Computed values

Q: What does DFT-r2SCAN give for RbAg3I6 [Cmmm] (at 1.5 GPa)?
A: The volume per atom is 35 Å3/atom.

Task: estimate the DFT-PBEsol result for orthorhombic intermetallic CuAuSn₈ [C222] ((010) in-plane biaxial strain of +0.8%).
Answer: volume per atom 24 Å3/atom

Q: What does PBEsol+D3(BJ) give for bcc Ar?
A: The volume per atom is 38 Å3/atom.

Q: What does PET-OMat-S (machine-learned potential) give for V2Al [I4/mmm]?
A: The volume per atom is 14 Å3/atom.

Task: estimate the DFT-PBEsol result for tetragonal intermetallic VMo₅Sn₂ [P4̄m2].
Answer: volume per atom 16 Å3/atom

Q: What does GAM give for triclinic Li₂HSbS₄ [P1]?
A: The volume per atom is 22 Å3/atom.

In the lab, C6H18SSi2 (C2/c) at ambient pressure shows a volume of 10.43 Å³/atom (100 K, diffraction).
Q: What does HSE06+D3 give for C6H18SSi2 [C2/c] (at 2 GPa)?
A: The volume per atom is 9 Å3/atom.

Measurements on unstrained Co (P63/mmc) find a volume of 11.08 Å³/atom (diffraction).
Task: estimate the TM result for hcp Co [P63/mmc] (-2.4% uniaxial strain along [1-100]).
Answer: volume per atom 10 Å3/atom

Q: What does DFT-PBEsol give for ZrRhCuIn [F-43m]?
A: The volume per atom is 16 Å3/atom.

Q: What does MEAM (force field) give for tetragonal intermetallic TiNi₄Al₅ [P4/mmm] ((001) in-plane biaxial strain of -1%) (remark: doubtful: it relaxed to a cell whose proportions differ from the given one's by over 8%)?
A: The volume per atom is 13 Å3/atom.

Q: What does DFT-PBEsol give for orthorhombic Ag₈In₂SnPbSb₄ [Cmmm]?
A: The volume per atom is 22 Å3/atom.

Q: What does DFT (LDA) give for cubic He [Fm3̄m] (P = 4 GPa)?
A: The volume per atom is 7 Å3/atom.

Q: What does DFT-r2SCAN give for monoclinic nickel gallium sulfide (Ni₂GaS₃) [Cm] (ordered Imm2 structure)?
A: The volume per atom is 17 Å3/atom.

Q: What does r²SCAN+rVV10 give for hexagonal intermetallic Hf₆ZnBi₂ [P6̄2m]?
A: The volume per atom is 22 Å3/atom.

Measurements on NiSe2 (Pa-3) find a volume of 17.65 Å³/atom (diffraction).
Task: estimate the optB88-vdW result for marcasite-type NiSe₂ [Pnnm].
Answer: volume per atom 18 Å3/atom

Q: What does DFT-r2SCAN give for orthorhombic intermetallic SrRh₂Ga₂ [Fddd]?
A: The volume per atom is 20 Å3/atom.

Task: estimate the r²SCAN+D3(BJ) result for rhombohedral silver selenide (Ag₂Se₃) [R3̄m].
Answer: volume per atom 20 Å3/atom

Measurements on ZnSe (F-43m) find a volume of 22.76 Å³/atom (diffraction).
Q: What does PET-MAD-S 1.6 (machine-learned potential) give for ZnSe [Fm-3m]?
A: The volume per atom is 19 Å3/atom.

Q: What does PET-OMat-S (machine-learned potential) give for trigonal platinum thallium fluoride (PtTl₂F₆) [P3̄m1] (uniaxially strained by +1.5% along [11̄00])?
A: The volume per atom is 18 Å3/atom.

Experiment gives La2Zn17 (R-3m) a volume of 16.89 Å³/atom (diffraction).
Task: estimate the MACE-MPA-0 (machine-learned potential) result for La2Zn17 [R-3m].
Answer: volume per atom 17 Å3/atom

Task: estimate the PET-OMat-S+D3(BJ) (machine-learned potential) result for bromoform (CHBr₃) [P6₃].
Answer: volume per atom 24 Å3/atom

Task: estimate the PET-MAD-S 1.6 (machine-learned potential) result for trigonal intermetallic La₉Co₂NiBi₃ [P3̄m1] (uniaxially strained by +1.2% along [11̄00]).
Answer: volume per atom 30 Å3/atom

Task: estimate the DFT-PBEsol result for CsRb2AsO4 [I-42m].
Answer: volume per atom 22 Å3/atom

Q: What does DFT-HSE06 give for monoclinic yttrium zirconium sulfide (Y₂Zr₂S₇) [C2/m]?
A: The volume per atom is 29 Å3/atom.

Task: estimate the PET-OMAD-S (machine-learned potential) result for cubic indium oxide (In₂O) [Fd3̄m].
Answer: volume per atom 53 Å3/atom

Q: What does DFT (LDA) give for tetragonal calcium magnesium gold nitride (Ca₂MgAuN) [P4/mmm]?
A: The volume per atom is 19 Å3/atom.

Q: What does PET-OMAD-S (machine-learned potential) give for trigonal copper hafnium phosphide (Cu₂HfP₂) [P3̄m1] ((0001) in-plane biaxial strain of -1.5%)?
A: The volume per atom is 15 Å3/atom.

Task: estimate the DFT-r2SCAN result for monoclinic manganese chromium boride (MnCrB₈) [P2/m].
Answer: volume per atom 7 Å3/atom

Q: What does DFT-PBEsol give for rhombohedral KSbSeTe [R3m]?
A: The volume per atom is 31 Å3/atom.

Q: What does DFT-r2SCAN give for KNaSrCaI6 [R3]?
A: The volume per atom is 44 Å3/atom.

Task: estimate the DFT-PBEsol result for tetragonal scandium tin telluride (Sc₂SnTe) [I4̄2d].
Answer: volume per atom 34 Å3/atom

Experimentally, HgS (F-43m) has a volume of 25.05 Å³/atom (diffraction).
Task: estimate the DFT-PBEsol result for rhombohedral mercury sulfide (HgS) [R3m].
Answer: volume per atom 26 Å3/atom